Formula; Symmetry; Case; Method; Remark; Conduction-band effective mass [m0]; measured
Li2CdSTe; P3m1; -; HSE06; -; 0.19; -
V2OH2F2; #15; strained +1.2% in shear between [010] and [001]; optB88-vdW; -; 2.33; -
In4Al2SbPAs4; #8; -; HLE16; -; 0.06; -
Cu2PbGeS2Se2; C2; -; PBEsol; doubtful: it relaxed to a cell whose proportions differ from the given one's by over 8%; 0.45; -
Al2Ga2NP3; #8; +1% (100) biaxial strain; LDA; doubtful; 0.33; -
HfO3; #63; -0.5% (010) biaxial strain; r2SCAN+D3(BJ); -; 0.94; -
YIn3AlN5; Imm2; -; mTASK; -; 0.17; -
GaPtHfLi; #216; -; HSE06; -; 1.42; -
IrSbTe; #198; -1% (111) biaxial strain; r2SCAN; -; 0.85; -
SrSn2Se3; Immm; -; r2SCAN; -; 0.17; -
C6Br2N4S2; #14; P = 6 GPa; rVV10; -; 1.26; -
Zr2SrBaO6; #38; -; SCAN; -; 0.52; -
Mo3WS6Se2; #44; P = 1 GPa; r2SCAN+rVV10; -; 0.62; -
Mg3PbSeTe3; #25; -; PBEsol; -; 0.46; -
SrMg2NiF8; P2/m; -; r2SCAN; doubtful; 4.32; -
CaSiSeO6; #149; -; HSE06; -; 0.64; -
Sr2BaS3; #15; -; HSE06; doubtful; 0.42; -
GaInP2; #156; -0.75% (0001) biaxial strain; AM05; -; 0.09; GaInP2 (alloy, F-43m): electron mass 0.092 m_e (film, optically detected cyclotron resonance)
C2H4N2Te2; #14; -; HSE06+D3; -; 1.04; -
orthorhombic I; #64; -; MGGAC; -; 2.65; -
BiAlO3; #12; at the lattice parameters of ScBiO3; HSE06; -; 0.74; -
AuYO2; #194; -; AM05; -; 0.45; -
TaCs3S4; #121; -; PBEsol; -; 0.86; -
AgScCa2S4; #10; -; GLLB-SC; doubtful; 0.64; -
Cs3Tl2GaO6; C2/m; +0.75% biaxial strain in the (010) plane; HLE16; -; 0.43; -
Mg2PbSnSe2Te2; #156; -2% (0001) biaxial strain; r2SCAN; -; 0.44; -
Li3TaO4; Pmn21; at 2.5 GPa; PBEsol; -; 1.04; -
CO2; C2/c; at 1.5 GPa; EV93; -; 0.72; -
CdPb4Se2Te3; #107; -; mTASK; -; 0.18; -
CdCuAgSiTe4; #82; -; mTASK; -; 0.14; -
Y2ScInN4; Pmmm; on the lattice of Y2ScGaN4; EV93; -; 0.27; -
CBr3F; #62; P = 4.5 GPa; rVV10; doubtful; 1.04; -